{"formula": "KLaCr2O8", "sg": "P21/c", "lab value": "volume 15.01 Å³/atom (diffraction)", "xc": "r2SCANh", "mean atomic volume [A^3/atom]": 14.9}
{"formula": "Na2HgPb", "sg": "Cmcm", "xc": "r2SCAN+rVV10", "magnetization M [μ_B/atom]": 0.00}
{"formula": "Hf4SiN2", "sg": "Cmcm", "xc": "DFT-r2SCAN", "density [g/cm3]": 12.45, "energy relative to competing phases [meV/atom]": 85, "cohesion energy [eV per atom]": 7.02, "Fermi-level density of states [per eV per atom]": 0.38}
{"formula": "Sr2P2Se6", "sg": "P21/c", "lab value": "volume 26.68 Å³/atom (diffraction)", "xc": "r2SCAN+rVV10", "mean atomic volume [A^3/atom]": 26.7}
{"formula": "NdAlGe2O7", "sg": "P21/c", "xc": "DFT-HSE06", "density [g/cm3]": 5.31, "energy relative to competing phases [meV/atom]": -12}
{"formula": "3R-AgGaO2", "case": "start: r²SCAN", "lab value": "AgGaO2 (Pna21): band gap 2.19 eV (powder)", "xc": "G0W0@r2SCAN", "smallest direct quasiparticle gap from G0W0 on top of r2SCAN [eV]": 3.66, "r2SCAN-based G0W0 direct–fundamental gap difference [eV]": 1.51}
{"formula": "ScZr", "sg": "P-6m2", "xc": "DFT-PBEsol", "magnetization M [μ_B/atom]": 0.00}
{"formula": "Sr2HoBiO6", "sg": "P21/c", "xc": "DFT-PBEsol", "density [g/cm3]": 7.34}